First-principles data

Within DFT (r2SCAN), antifluorite rubidium sulfide ((001) in-plane biaxial strain of -3%) is found to have a calculated smallest direct gap of 2.839 eV.
ordered Sn1.5Ge1.5N4 [C2] was studied in HSE06@PBE, where its calculated smallest direct gap equals 1.877 eV.
Within DFT (LDA), InAl3P2As2 [Pmm2] (+1.6% uniaxial strain along [100]) is found to have a calculated smallest direct gap of 1.310 eV.
gallium indium oxide (GaInO3) [R3c] was studied in DFT (PBE), where its calculated smallest direct gap equals 1.818 eV. Experimentally, GaInO3 (β-Ga2O3 type, C2/m) has a band gap of 3.3 eV (approximate).
Within mBJ, ordered Mg0.125Zn0.875O [R3m] is found to have a calculated smallest direct gap of 2.599 eV.
Within hybrid DFT (HSE06), a sheet of Zn3CdBr8 (on the lattice of Zn3CoBr8) is found to have a calculated smallest direct gap of 4.796 eV.
Within rSCAN, indium gallium aluminum sulfide (In2GaAlS6) [P-6m2] is found to have a calculated smallest direct gap of 0.819 eV.
Within GW (G₀W₀@PBE), CdF2 [P42/mnm] is found to have a calculated smallest direct gap of 5.527 eV. Measurements on CdF2 (Fm-3m) find a smallest direct gap of 8.7 eV.
Within GW (G₀W₀@PBE), scandium aluminum nitride (Sc2AlN3) [Immm] is found to have a calculated smallest direct gap of 2.754 eV.
Within DFT (PBE), MnSiN2 (manganese silicon nitride) [Pna2_1] (+1.5% shear, axes [100] and [001]) is found to have a calculated smallest direct gap of 1.671 eV.
PbTiO3 [Pm-3m] (at 5 GPa) was studied in revPBE, where its calculated smallest direct gap equals 1.595 eV.
HgMg2SeTe2 [P3m1] (+2.4% biaxial strain in (0001), no Poisson relaxation) was studied in PW91, where its calculated smallest direct gap equals 0.356 eV.
K2TaNbO6 [P4mm] (+1.5% uniaxial strain along [100]) was studied in DFT (PBE), where its calculated smallest direct gap equals 2.317 eV.
Within GFN1-xTB (tight binding), ordered Ge0.25Si0.75 [Pmc2_1] (+6.75% shear, axes [001] and [100]) is found to have a calculated smallest direct gap of 0.337 eV.
Within DFT (PBE), sodium copper iodide (Na3CuI4) [R-3m] is found to have a calculated smallest direct gap of 1.756 eV.
Within TPSS, Zn3InScO6 [R3m] (+3% uniaxial strain along [11-20], other dimensions held) is found to have a calculated smallest direct gap of 1.135 eV.